| compound | symmetry | case | functional | remark | IP [eV] | experiment |
|---|---|---|---|---|---|---|
| PTeAsSe2 | Cm | 2D form, number of layers: 1 | LDA | doubtful: the k-points may have missed a band edge, or a crossing of bands | 4.7 | - |
| Sn3SSeTe | P3m1 | (11-20) surface, 4.2 Å film | GGA-PBEsol | - | 4.8 | - |
| MoO3-II | P21/m | 2D form, 2-layer stack | GGA-PBE | - | 8.4 | MoO3 (Pnma): ionisation energy = 9.5 eV |
| CsICl2 | R-3m | (11-20) surface, 6.0 Å film | HSE06@PBE | - | 6.8 | - |
| 3R-MoS2 | R3m | 2D form, 3-layer stack | HSE06@PBE | doubtful | 5.5 | MoS2 (2H monolayer, P63/mmc): ionisation energy = 6.02 eV (monolayer, UPS) |
| NaGaSe2 | I4/mcm | (1 0 1) facet, 4.9 Å thick film | GGA-PBE | - | 4.5 | - |
| SrCaBr4 | R-3m | (11-20) facet, 5.2 Å thick film | RPBE | - | 6.2 | - |
| Ta3N5 | Cmcm | (001) surface, 15.5 Å film | GGA-PBE | - | 4.8 | Ta3N5 (orthorhombic, Cmcm): ionisation energy = 6.2 eV (nanostructure, UPS) |
| GeBiSbSe4 | R3m | 2D form, number of layers: 1 | rev-vdW-DF2 | doubtful | 5.9 | - |
| Sr2CaF6 | P-3m1 | (11-20) surface, 7.9 Å film | LDA | - | 6.9 | - |
| beta-Mg2Si | - | (1 1 0) facet, 9.0 Å thick film | r2SCAN+D3(BJ) | - | 4.0 | - |
| hexagonal GeO2 | - | (0001) facet, 9.6 Å thick film | r²SCAN | - | 8.7 | - |